Computed values

Task: estimate the r2SCAN result for Pd_Ti in A15 Ti3Au (1 in 24).
Answer: length of lattice vector a 5.079 Å, average bond length at the dopant site (14 nearest neighbors) 2.949 Å and per-atom volume change ΔV/V_0 -0.328 %

Q: What does PBEsol give for Al_P⁰ (next to 4 Al) in GaAl5P2As4 (P3m1) (48-atom cell) (remark: doubtful)?
A: The net spin magnetic moment per cell is 0.222 μ_B and the maximum site-projected spin moment is 0.035 μ_B.

Task: estimate the r2SCAN result for the (010) surface of La2CoPtO6 (P21/c) (8.7 Å film).
Answer: maximum site-projected spin moment 2.741 μ_B

Task: estimate the LDA result for ZrVSnSe6 (Cm).
Answer: density of states N(E) averaged over approximately E_F ± 0.2 eV 0.556 states/eV per atom, spin polarization near E_F 47.44 % and maximum site-projected spin moment 0.957 μ_B

Task: estimate the optPBE-vdW result for the SrTe(10-10) surface (P63/mmc) (11.9 Å film).
Answer: valence band maximum below the vacuum level 5.30 eV

Task: estimate the HISS result for rock salt SnSe.
Answer: calculated ε(lowest unoccupied) − ε(highest occupied) 0.113 eV

Q: What does LDA give for Pb4GeTe5 (I4)?
A: The CBM effective mass is 0.28 mₑ.

Task: estimate the r²SCAN-L result for Ag_Au in LaYAuZn (F-43m) (1 in 8).
Answer: density of states N(E) averaged over approximately E_F ± 0.4 eV 0.933 states/eV per atom

Q: What does optB88-vdW give for C_N in VNCl4 (P-1) (1 in 6)?
A: The net spin magnetic moment per cell is 1 μ_B and the maximum site-projected spin moment is 0.497 μ_B.

Task: estimate the HSE06 result for Si_P in GaBPSb (P3m1) (1 in 9) (remark: doubtful).
Answer: ΔE_sub 1.63 eV

Task: estimate the revTPSS result for H_i⁰ in β-PtO2 (24-atom cell).
Answer: calculated maximum gap around the Fermi energy 0.608 eV and calculated ε(lowest unoccupied) − ε(highest occupied) 0.000 eV
Measurements on PtO2 (P-3m1) find a band gap of 1.3 eV (film, optical).

Task: estimate the HISS result for a (10-10)-oriented film of CsVMo2O8 (about 15 Å thick, with W for the outermost Mo).
Answer: valence band maximum below the vacuum level 5.68 eV